Simulation summary

crystal  space group  case  functional  remark  result  lab value
Ge2Sn3  R3m  (0001) in-plane biaxial strain of +4.5%  PET-OMAD-S (machine-learned potential)  -  wavenumber of the lowest-lying optical phonon at the Brillouin zone centre (negative if imaginary) 27.24 1/cm  -
NiSiO3  R-3  -1.5% axial strain in the [0001] direction  DD-RSH-CAM  -  calculated energy gap 7.84 eV  -
Be3ZnO4  I-42m  -  LDA  -  cell volume per atom 7.7 Å3/atom  -
Cs2AgF3  Immm  -  DD-r2SCANH  -  calculated E_g^dir 6.503 eV  -
Ti4MoCu3  P4mm  -  PBEsol  -  near-Fermi-level density of states (DOS, window half-width ≈ 0.2 eV) 0.850 states/eV per atom; Voigt–Reuss–Hill shear modulus 52.75 GPa; E_VRH 141.7 GPa; elastic stiffness constant C11 240.1 GPa; elastic stiffness constant C12 85.84 GPa; elastic stiffness constant C13 123.9 GPa  -
hexagonal close-packed Ni  -  -  SevenNet-0 (machine-learned potential)  -  cell volume per atom 10.8 Å3/atom  Ni (Fm-3m): volume 10.94 Å³/atom (diffraction)
CsTlIn2Cl4  P2/m  -  MS2  doubtful  m_e* 0.46 m0  -
wurtzite BP  -  (10-10) in-plane biaxial strain of +0.5%  r²SCAN  -  E_strained − E_unstrained 0.772 meV/atom; mean in-plane stress σ_∥ (positive = tensile) 2.295 GPa  -
SnSi7  I-42m  at 4 gigapascals  GFN1-xTB (tight binding)  -  cell volume per atom 22.0 Å3/atom  -
SnSi4C5  I-4m2  -  r²SCAN  -  m_e* 0.30 m0  -
Sr2Ag2Al  Immm  -  HSE06  -  cell volume per atom 27.9 Å3/atom  -
CrS2  Pa-3  -  r²SCAN  without LO-TO splitting  ω_max(Γ) 336 1/cm  -
Pb5S2Se2Te  R3m  +2% axial strain in the [0001] direction  MACE-MPA-0 (machine-learned potential)  -  E_strained − E_unstrained 1.444 meV/atom; longitudinal stress in uniaxial tension (+) or compression (−) 0.769 GPa  -
Ti3MoRu4  P4/mmm  -  PBEsol  -  wavenumber of the lowest-lying optical phonon at the Brillouin zone centre (negative if imaginary) 85.52 1/cm  -
Cs2LiSbCl6  Fm-3m  -  PET-OMat-S+D3(BJ) (machine-learned potential)  -  cell volume per atom 28.7 Å3/atom  -
1T-SiTe2  -  (0001) in-plane biaxial strain of +1.2%  LDA  -  near-Fermi-level density of states (DOS, window half-width ≈ 0.2 eV) 0.497 states/eV per atom; Fermi velocity averaged over the Fermi surface 5.145 10⁵ m/s; E_strained − E_unstrained 3.068 meV/atom; mean in-plane stress σ_∥ (positive = tensile) 1.308 GPa  -
Pb3SnS4  R-3m  at 4 gigapascals  r²SCAN  -  wavenumber of the lowest-lying optical phonon at the Brillouin zone centre (negative if imaginary) 42.05 1/cm  -
CaMg3Se4  Cm  at 3 gigapascals  GW (G0W0 from r2SCAN)  -  calculated energy gap 3.51 eV  -
Au3Pd2  I4/mmm  -  mBEEF  doubtful: it includes the strain energy of another functional's geometry  formation energy -0.09 eV/atom  -
Ca2NiPdIn4  Amm2  -  MACE-MPA-0 (machine-learned potential)  -  cell volume per atom 22.6 Å3/atom  -
Ni5Al4Si  P4/mmm  -  SevenNet-0 (machine-learned potential)  -  bulk modulus B_0 181 GPa  -
GaCl2Br  C2/m  at 4.5 GPa  r2SCAN+D3(BJ)  -  wavenumber of the lowest-lying optical phonon at the Brillouin zone centre (negative if imaginary) -28.31 1/cm  -
rutile HfO2  P42/mnm  -  r²SCAN  -  largest normal-mode wavenumber at the simulation cell's Brillouin-zone center 813.1 1/cm  -
Au3Cu  Pm-3m  -4.5% uniaxial strain along [111]  EAM (force field)  -  wavenumber of the lowest-lying optical phonon at the Brillouin zone centre (negative if imaginary) 75.76 1/cm  -
ZrNi4In  F-43m  -  PBEsol  -  EPC constant λ 0.448; electronic MFP λ_e (T = 300 K) 3.822 nm  -
BaSrO8  C2  -  HSE06  -  largest normal-mode wavenumber at the simulation cell's Brillouin-zone center 1337 1/cm; ΔH_mix relative to BaO4 (C2/c) and SrO4 (C2/c) 12.89 meV/atom  -
KPdO6Br  P312  -  PBEsol  -  calculated E_g^dir 1.529 eV  -
MoCu2Ag  P4/mmm  in the MoPt2Ag lattice  PBEsol  doubtful  ħω_p,c 3.626 eV  -
Ag2ZnSnS4  Pc  +0.75% biaxial strain in the (001) plane  HISS+SOC  -  cell volume per atom 23.2 Å3/atom  -
Ir6Cu3Mg2Zn  Cmm2  -  PBEsol  doubtful: it relaxed to a cell whose proportions differ from the given one's by over 8%  near-Fermi-level density of states (DOS, window half-width ≈ 0.4 eV) 0.722 states/eV per atom; Voigt–Reuss–Hill shear modulus 96.46 GPa; E_VRH 246.0 GPa; largest normal-mode wavenumber at the simulation cell's Brillouin-zone center 333.7 1/cm; ΔH_mix relative to Ir2CuZn (P4mm) and Ir2CuMg (P4mm) -8.688 meV/atom; isotropic Poisson ratio (VRH) 0.275  -
cristobalite-type PNO  I2_12_12_1  (010) in-plane biaxial strain of -3%  PET-MAD-S 1.6 (machine-learned potential)  -  cell volume per atom 11.8 Å3/atom  -
ZrAs  R3m  -  PBEsol  -  near-Fermi-level density of states (DOS, window half-width ≈ 0.2 eV) 0.266 states/eV per atom; Fermi velocity averaged over the Fermi surface 3.245 10⁵ m/s; ħω_p (directional average) 1.819 eV; intraband plasma frequency ω_p (E ∥ ab) 1.946 eV; ħω_p,c 1.534 eV; bulk resistivity × MFP, directional mean 50.04 10⁻¹⁶ Ω m²  -